Simulation summary

r²SCAN gives Na2(BH4)(NH2) (Pmma) an atomic volume of 10 A^3/atom.
r2SCAN+rVV10 gives Pt2Si (I4/mmm, No. 139) an atomic volume of 15 A^3/atom. When it is measured, the volume is 15.49 Å³/atom (diffraction).
r²SCAN predicts that Th16As2O29 (I-42m, No. 121) has an atomic volume of 16 A^3/atom.
r2SCAN+rVV10 predicts that LaNiBi (P63/mmc, No. 194) has an atomic volume of 25 A^3/atom.